Computed values

We ran r²SCAN+rVV10 on AlNiPt<sub>2</sub> (space group I4/mmm) and found that its largest atomic moment is 0.80 μB, its magnetisation is 0.00 T, its size of the spin polarisation at Fermi level is 0.00 % and its lead of parallel spins over the best other order is -13 meV per magnetic atom.

We ran HSE06 hybrid DFT on AgAlSSe<sub>3</sub>Zn<sub>2</sub> (space group Cm) and found that its theoretical band gap is 2.46 eV.

We ran HSE06 hybrid DFT on ordered Ga<sub>0.5</sub>Al<sub>1.5</sub>O<sub>3</sub> (space group Pmma) and found that its theoretical band gap is 5.13 eV. Experimentally, Ga0.5Al1.5O3 (alloy, R-3c) has a band gap of 7.88 eV (film, XPS energy-loss onset).

When ordered Ba<sub>2</sub>Ge<sub>0.5</sub>Si<sub>0.5</sub>As<sub>4</sub> (space group I-4) is calculated with r²SCAN+rVV10, the shear modulus is 25 GPa and the Young's modulus is 64 GPa.